We ran GGA-PBEsol on rhombohedral AuGaSe₂ (space group R-3m) and found that its modulus of rigidity (Hill average) is 13.03 GPa, its Hill-averaged Young's modulus is 36.52 GPa, its single-crystal elastic constant C11 is 72.65 GPa, its single-crystal elastic constant C12 is 32.81 GPa, its single-crystal elastic constant C13 is 43.53 GPa and its single-crystal elastic constant C33 is 258.3 GPa. When cubic TiFeRhGe (space group F-43m) is calculated with GGA-PBEsol, the E_f is -0.61 eV per atom. We ran r²SCAN on rhombohedral InGaCrAlO₆ (space group R3) (two-up, one-down spin sequence) and found that its magnetic moment per atom is 0.10 μB per atom. When C12H12N2S2 (space group P-1) (at 3 GPa) is calculated with r2SCAN+D3(BJ), the CBM effective mass is 1.04 m_e. When tetragonal Ba₂Pt₃CuSn₄ (space group P-4m2) (uniaxially strained by +1.5% along [001]) is calculated with HSE, the cell volume per atom is 24.1 Å^3/atom. When cubic TaPd₁₂ (space group Im-3) is calculated with GGA-PBEsol, the near-Fermi-level density of states (DOS, window half-width ≈ 0.4 eV) is 1.156 states/eV per atom, the modulus of rigidity (Hill average) is 49.03 GPa, the Hill-averaged Young's modulus is 135.3 GPa, the single-crystal elastic constant C11 is 279.9 GPa, the single-crystal elastic constant C12 is 142.2 GPa and the single-crystal elastic constant C44 is 38.96 GPa. We ran r²SCAN on monoclinic AgBiTe (space group C2/c) and found that its calculated band gap is 0.28 eV. We ran r²SCAN on orthorhombic copper cadmium tin selenide (space group Pmm2) and found that its cell volume per atom is 24.7 Å^3/atom. When Cu2CdSnSe4 (I-42m) is measured, the volume is 24.26 Å³/atom (diffraction). We ran GGA-PBEsol on orthorhombic LaAuZn₂Si (space group Imm2) (uniaxially strained by -2.4% along [100]) and found that its cell volume per atom is 18.7 Å^3/atom. We ran GGA-PBEsol on rhombohedral Li₂CsAsI₆ (space group R-3) and found that its incompressibility is 11 GPa. When Li4IrAuIn2 (space group P-6m2) is calculated with LDA (remark: doubtful: it includes the strain energy of another functional's geometry), the E_f is -0.25 eV per atom. We ran rigid-ion Morse (force field) on K2NiF4-type Ba₂ZrO₄ (uniaxially strained by +3% along [001]) and found that its cell volume per atom is 17.4 Å^3/atom. In the lab, unstrained Ba2ZrO4 (I4/mmm) shows a volume of 17.16 Å³/atom (diffraction).